| Compound | Space group | System | Functional | Remark | Result | experiment |
|---|---|---|---|---|---|---|
| WC-type molybdenum monocarbide | - | - | SCAN | - | volume 10.3 Å³/atom | - |
| In3AlGaPAs4 | C2 | -4.5% biaxial strain in the (100) plane | DFT-HSE06 | - | volume 24.2 Å³/atom | - |
| tetragonal Ag5FCl4 | I4/mmm, #139 | - | WC | - | calculated smallest direct gap 1.320 eV | - |
| Ni2Cu2Sn3 | Amm2 | - | DFT-PBEsol | without LO-TO splitting | highest zone-center phonon frequency 229 cm-1 | - |
| rhombohedral CuSnBi | R-3m, #166 | at 1.5 GPa | DFT-r2SCAN | doubtful | density of states within about 0.2 eV of the Fermi level 0.359 states/eV per atom | - |
| trigonal TiNbC | P-3m1, #164 | P-3m1 order with 25% unlike pairs | r2SCAN+rVV10 | - | calculated band gap 0.00 eV | - |
| BiSb3SeTe5 | - | two-dimensional crystal | DFT-PBEsol | doubtful | electron affinity 4.32 eV | - |
| monoclinic Ti3SnO8 | P2, #3 | +1.5% uniaxial strain along [100], other dimensions held | DFT-HSE06 | - | calculated band gap 3.94 eV | - |
| orthorhombic Lu2Sc6SbAs7 | Imm2, #44 | -2% uniaxial strain along [010] | DFT-r2SCAN | - | energy relative to the unstrained cell 5.400 meV/atom; uniaxial stress, positive in tension -4.120 GPa | - |
| monoclinic HfTi2PdNi3Sb4 | Pm, #6 | - | DFT-HSE06 | - | density of states within about 0.4 eV of the Fermi level 0.271 states/eV per atom | - |
| tetragonal Ti2MnPt2CuAl2 | P-4m2, #115 | - | MACE-MPA-0 (machine-learned potential) | - | formation energy -0.71 eV/atom | - |
| orthorhombic Zn4SSe2Te | Pmm2, #25 | - | DFT (LDA) | - | volume 21.8 Å³/atom | - |
| trigonal Pb5MgSeTe5 | P3m1, #156 | - | TASK | - | hole mass (harmonic mean over directions) 0.157 m_e | - |
| trigonal BiAs2Te3 | P-3m1, #164 | - | HSE06+D3(BJ) | - | calculated band gap 0.00 eV | - |
| tetragonal VCrFe4Pt18 | I4/mmm, #139 | -2.4% biaxial strain in the (001) plane | DFT-PBEsol | not the ground state | lattice constant a 5.329 Å; lattice constant c 23.80 Å; density 18.86 g/cm³; mean distance to the nearest neighbour 2.664 Å; shortest distance from Pt to its first shell of neighbours 2.661 Å; longest distance from Pt to its first shell of neighbours 2.757 Å | - |
| rhombohedral Ca3Sn2GeF18 | R32, #155 | - | DFT-PBEsol | - | median energy of the optical transitions 12.62 eV | - |
| C6H6AlIO2 | P-1 | at 1 GPa | r2SCAN+D3(BJ) | doubtful | hole mass (harmonic mean over directions) 2.285 m_e | - |
| In3AlP2Sb2 | Amm2 | - | PET-OMAD-S (machine-learned potential) | - | lowest optical phonon at the zone centre (negative if imaginary) 36.11 cm⁻¹ | - |
| zincblende Si0.5Sn0.5 | - | +1.5% biaxial strain in the (111) plane | DFT-PBEsol | doubtful: differences from other cells or methods may come from unequal k-meshes, smearings or other settings; without LO-TO splitting | highest zone-center phonon frequency 337 cm-1 | - |
| monoclinic BaSrLaNbO6 | Cm, #8 | - | DFT-HSE06 | - | calculated smallest direct gap 4.886 eV; median energy of the optical transitions 9.799 eV | - |
| rhombohedral CrTi2ZrN4 | R3m, #160 | - | DFT-r2SCAN | - | net magnetic moment 0.27 μB/atom | - |
| orthorhombic CN6O | Pnma, #62 | - | r2SCAN+D3(BJ) | - | volume 12.8 Å³/atom | volume 13.58 Å³/atom (150 K, diffraction) |
| TiO2 | Pnma | - | revTPSS | - | mean electron effective mass 3.56 m_e | TiO2 (anatase, I41/amd): electron mass 1 m_e (approximate) |
| monoclinic Na2AuGaF6 | C2/m, #12 | - | PET-MAD-S 1.6 (machine-learned potential) | - | formation energy -2.51 eV/atom | - |